First-principles data

crystal	space group	case	observed	functional	remark	result
tetragonal ordered AlAs0.5Sb0.5	P-4m2, no. 115	(001) in-plane biaxial strain of +0.75%	-	GGA-PBEsol	-	directionally averaged hole effective mass (harmonic mean) 0.182 m_e; Voigt–Reuss–Hill shear modulus 33.45 GPa; Hill Young's modulus E_H 84.56 GPa; elastic stiffness coefficient c11 110.0 GPa; elastic stiffness coefficient c12 25.01 GPa
WIrGe2	Fm-3m	-	-	GGA-PBEsol	-	formation energy per atom 0.11 eV atom⁻¹
vacancy-ordered double perovskite Cs2SnCl6	Fm-3m	-1% biaxial strain in the (001) plane	-	r²SCAN	doubtful	directionally averaged hole effective mass (harmonic mean) 1.766 m_e
zinc aluminate spinel	Fd-3m, no. 227	uniaxial ε_[001] = +2.4%, ε_⊥ = 0	-	LDA	-	strain energy E_s 4.966 meV per atom; uniaxial normal stress (compression negative) 7.084 GPa
tetragonal NbTa2C3	I4/mmm, no. 139	-	-	GGA-PBEsol	without LO-TO splitting	maximum zone-center phonon frequency (no LO-TO splitting) 644 cm^-1
trigonal Au2SnIn	P3m1, no. 156	-	-	WC	doubtful	average DOS within approximately ±0.2 eV of the Fermi level 0.372 states/eV per atom
Cu	Fm-3m	-2.4% biaxial strain in the (001) plane	unstrained Cu (Fm-3m): volume 11.81 Å³/atom (diffraction)	GGA-PBEsol	-	atomic volume 11.1 Å3/atom
cubic boron arsenide	-	pressurized to 2.5 GPa	BAs (cubic (zinc blende), F-43m) at ambient pressure: band gap 1.82 eV (single crystal, 300 K, UV-visible absorption)	GGA-PBE	-	computed energy gap 1.18 eV
tetragonal TiNbCN	P4/mmm, no. 123	-	-	MACE-MPA-0 (machine-learned potential)	-	lowest optical-branch frequency at the BZ center (negative for an imaginary mode) 168.6 cm^-1
barium-I	-	pressurized to 1.5 GPa	Ba (bcc, Im-3m) at ambient pressure: resistivity 34 μΩ cm (300 K)	GGA-PBEsol	-	electrical resistivity at 300 K 31.6 μΩ·cm
hcp cadmium	-	-	volume 21.59 Å³/atom (diffraction)	r²SCAN	-	atomic volume 22.0 Å3/atom
tetragonal ordered Si0.5Ge0.25Sn0.25	P-4m2, no. 115	-	-	r²SCAN	-	atomic volume 24.2 Å3/atom
hexagonal boron nitride	P-6m2, no. 187	pressurized to 3 GPa	BN (cubic, F-43m) at ambient pressure: bulk modulus 369 GPa	rev-vdW-DF2	-	bulk modulus B 164 GPa
cubic TiWTaAl	F-43m, no. 216	-	-	AM05	-	lowest optical-branch frequency at the BZ center (negative for an imaginary mode) 138.9 cm^-1
WMoSi	F-43m	-	-	PET-OMat-S (machine-learned potential)	-	elastic stiffness coefficient c11 161.5 GPa; elastic stiffness coefficient c12 171.6 GPa; elastic stiffness coefficient c44 27.37 GPa
layered hexagonal MgMoN2	-	pressurized to 4 GPa	-	GGA-PBEsol	-	lowest optical-branch frequency at the BZ center (negative for an imaginary mode) 126.5 cm^-1; mean phonon thermal conductivity κ_ph at a temperature of 300 K 60.97 W m⁻¹ K⁻¹; κ_L perpendicular to c at 300 K 75.38 W m⁻¹ K⁻¹; κ_L along the c axis at 300 K 32.14 W m⁻¹ K⁻¹; average lattice thermal conductivity of the isotopically pure crystal at 300 K 76.57 W m⁻¹ K⁻¹
zinc-blende indium phosphide	-	-	shear modulus 33 GPa, Young's modulus 92 GPa (zincblende, single crystal, 300 K, any direction within (111) plane, derived from measured elastic constants, ultrasound velocity), C11 101.1 GPa, C12 56.1 GPa (zincblende, 300 K), C44 45.6 GPa (zincblende, 300 K), Poisson's ratio 0.36	GGA-PBEsol	-	Voigt–Reuss–Hill shear modulus 31.92 GPa; Hill Young's modulus E_H 82.46 GPa; elastic stiffness coefficient c11 93.02 GPa; elastic stiffness coefficient c12 52.40 GPa; elastic stiffness coefficient c44 43.23 GPa; Poisson's ratio from the Hill-averaged bulk and shear moduli 0.292
tetragonal GaBP2	P-4m2, no. 115	-	-	PET-OMat-S (machine-learned potential)	-	formation energy per atom -0.20 eV atom⁻¹
zinc-blende GaAs	F-43m	+1.5% uniaxial strain along [001]	unstrained GaAs (F-43m): volume 22.59 Å³/atom (diffraction)	PET-OMAD-S+D3(BJ) (machine-learned potential)	-	atomic volume 22.1 Å3/atom
calcite CaCO3	R-3c	-	thermal conductivity 3.6 W/(m K) (calcite), thermal conductivity 0.046 W/(cm K) (single crystal, in the basal plane, at 273 or 293 K), thermal conductivity 5.5 W/(m K) (calcite, along c, 273 K)	PET-OMat-S (machine-learned potential)	-	mean phonon thermal conductivity κ_ph at a temperature of 300 K 4.319 W m⁻¹ K⁻¹; κ_L perpendicular to c at 300 K 4.330 W m⁻¹ K⁻¹; κ_L along the c axis at 300 K 4.298 W m⁻¹ K⁻¹; average lattice thermal conductivity of the isotopically pure crystal at 300 K 4.345 W m⁻¹ K⁻¹
tetragonal ordered Zr0.5Ti0.5C	P4/mmm, no. 123	-	-	PET-OMAD-S (machine-learned potential)	-	Voigt–Reuss–Hill shear modulus 145.1 GPa; Hill Young's modulus E_H 358.0 GPa; maximum zone-centre phonon frequency ω_max of the modelled cell 632.1 cm^-1; ΔH_mix relative to ZrC (Fm-3m) and TiC (Fm-3m) 97.15 meV per atom; Poisson's ratio from the Hill-averaged bulk and shear moduli 0.233; longitudinal acoustic velocity (polycrystalline average) 8.385 km s⁻¹
hexagonal beryllium	P6_3/mmc, no. 194	uniaxial strain ∥ [0001]: -2.4%	-	r²SCAN	-	ρλ along the c-axis 22.01 10⁻¹⁶ Ω m²; uniaxial normal stress (compression negative) -9.726 GPa
trigonal magnesium germanium nitride	P3m1, no. 156	-	MgGeN2 (Pna21): band gap 4.28 eV (film, optical transmittance)	HSE06	-	computed E_g^dir 1.427 eV
trigonal SrGaSiH	P3m1, no. 156	(0001) in-plane biaxial strain of +3.6%	-	PBEsol on HSE06 bands+SOC	-	isotropically averaged electron mobility μ_e at 300 K 198.1 cm²/(V s); electron mobility at 300 K averaged over directions in the strained plane 270.6 cm²/(V s); electron mobility μ_e normal to the strain plane at 300 K 53.00 cm²/(V s); directionally averaged hole mobility at 300 K 277.6 cm²/(V s); mean in-plane hole mobility at 300 K (plane of strain) 297.8 cm²/(V s); out-of-plane hole mobility at 300 K (normal to the strain plane) 237.2 cm²/(V s)
tetragonal CaMo2As2	I4/mmm, no. 139	-	-	LDA	-	formation energy per atom -0.44 eV atom⁻¹
cubic ordered BaTe0.25S0.75	Pm-3m, no. 221	-	-	GGA-PBE	-	atomic volume 36.5 Å3/atom
B2 potassium iodide	-	-	-	r²SCAN	-	directionally averaged hole effective mass (harmonic mean) 0.852 m_e
cubic Ti3AlC	Pm-3m, no. 221	-2.25% biaxial strain parallel to (001), zero out-of-plane strain	-	r²SCAN	-	mean NN distance 2.215 Å; shortest Ti–neighbor distance in the first coordination shell 2.037 Å; maximum first-shell bond length around titanium 2.084 Å
bromellite (beryllium oxide)	-	(0001) in-plane biaxial strain of -0.5%	-	PBEsol on HSE06 bands+SOC	-	isotropically averaged electron mobility μ_e at 300 K 456.1 cm²/(V s); electron mobility at 300 K averaged over directions in the strained plane 454.5 cm²/(V s); electron mobility μ_e normal to the strain plane at 300 K 459.4 cm²/(V s)
D019 Ti3In	P6_3/mmc, no. 194	-	-	BLYP	doubtful: it includes the strain energy of another functional's geometry	formation energy per atom -0.04 eV atom⁻¹
rock-salt strontium sulfide	-	-	volume 27.14 Å³/atom (diffraction)	r²SCAN	-	atomic volume 27.6 Å3/atom
α-titanium	P6_3/mmc, no. 194	pressurized to 12 GPa	-	revPBE	doubtful	average Fermi velocity 2.770 10⁵ m/s